DFT results

Within DFT (PBEsol), Al3InAsSb3 in Cm is found to have a theoretical E<sub>gap</sub> of 0.80 eV.

Within HLE16, Mg<sub>2</sub>ZrO<sub>4</sub> in Imma (remark: doubtful) is found to have an electron band mass of 1.65 m_e.

BaLaCl<sub>5</sub> in C2/c was studied in HSE06 hybrid DFT, where its V/N equals 27.9 Å³ per atom.

KBrCl<sub>2</sub> in R-3m was studied in vdW-DF-cx, where its theoretical lowest direct bandgap equals 2.225 eV.

Zr<sub>2</sub>N in I4<sub>1</sub>/amd (+3% equibiaxial strain in (001)) was studied in HSEsol (remark: without LO-TO splitting), where its highest-frequency Γ mode without LO–TO splitting equals 567 cm⁻¹.

MgGaAlSeSTe<sub>2</sub> in P1 was studied in MS2 (remark: doubtful: it includes the strain energy of another functional's geometry), where its formation energy equals -0.80 eV per atom.

Within DFT-LDA, LiTlTiF6 in P312 is found to have a hole effective mass (harmonic mean over directions) of 1.154 m_e.

Ca<sub>3</sub>MgTe<sub>4</sub> in Pm-3m was studied in revM06, where its theoretical E<sub>gap</sub> equals 2.42 eV.

Within DFT (PBEsol), PtSi<sub>2</sub> in Pnnm is found to have a bulk modulus B<sub>0</sub> of 166 GPa.

CuAl<sub>5</sub>O<sub>8</sub> in F-43m was studied in DFT (PBEsol), where its Poisson's ratio (Voigt–Reuss–Hill average) equals 0.320, its speed of sound (longitudinal, polycrystalline) equals 8.694 km/s, its transverse elastic wave velocity in the polycrystal equals 4.473 km/s and its elastic-constant Debye temperature T<sub>D</sub> equals 710.6 K.

Within r2SCAN+SOC, Ag2HgSnS4 in I-42m (+0.5% uniaxial strain along [001]) is found to have a V/N of 24.7 Å³ per atom.

Within TM, BaCaZnTe<sub>3</sub> in Cmcm (under +4.5% shear between [001] and [100]) is found to have a theoretical E<sub>gap</sub> of 1.35 eV.

Within DD-RSH-CAM, Sr<sub>2</sub>MnPbTe<sub>4</sub> in P2/m is found to have a net spin moment of 0.62 μ_B/atom.

Within SG4, La<sub>2</sub>YFeRu<sub>2</sub>Si<sub>6</sub> in C2 is found to have a V/N of 17.9 Å³ per atom.

Experiment gives unstrained KGaSnS4 (cubic, Pa-3) a band gap of 2.1 eV. Within CAM-B3LYP, KGaSnS<sub>4</sub> in I-4 (-0.75% equibiaxial strain in (001)) is found to have a theoretical lowest direct bandgap of 6.270 eV.

Hg<sub>3</sub>ZnS<sub>2</sub>Te<sub>2</sub> in Pmm2 (-1.2% equibiaxial strain in (001)) was studied in PET-OMat-S+D3(BJ) (machine-learned potential), where its V/N equals 28.3 Å³ per atom.

Pb<sub>2</sub>ZnSn<sub>3</sub>Se<sub>6</sub> in C2/m was studied in DFT (PBEsol), where its hole effective mass (harmonic mean over directions) equals 0.260 m_e.

HfZrRu<sub>2</sub>Sn<sub>2</sub> in P-4m2 was studied in r2SCAN meta-GGA, where its electronic density of states near the Fermi level (within about 0.2 eV) equals 1.454 states/eV per atom.

diindium selenide in P-3m1 (-0.5% equibiaxial strain in (11-20)) was studied in DFT-LDA, where its lowest zone-centre optic mode frequency (negative when imaginary) equals 94.10 cm⁻¹.

Within PET-OMat-S+D3(BJ) (machine-learned potential), Cs2AgAuTe2 in P-6m2 is found to have a V/N of 36.5 Å³ per atom.

Within DFT (PBEsol), Ta3Ti2W in Cmmm is found to have a bulk modulus B<sub>0</sub> of 181 GPa.

Measurements on Cs2NaAlF6 (R-3m) find a volume of 16.46 Å³/atom (diffraction). Within MACE-MPA-0 (machine-learned potential), Cs<sub>2</sub>NaAlF<sub>6</sub> in Fm-3m is found to have a V/N of 16.7 Å³ per atom.

Within WC, ullmannite-type IrSbSe is found to have a theoretical E<sub>gap</sub> of 1.26 eV.

Within DD-PBE0+SOC, Sr2SiO4 in P21/m (at 4 GPa) is found to have a theoretical E<sub>gap</sub> of 8.15 eV.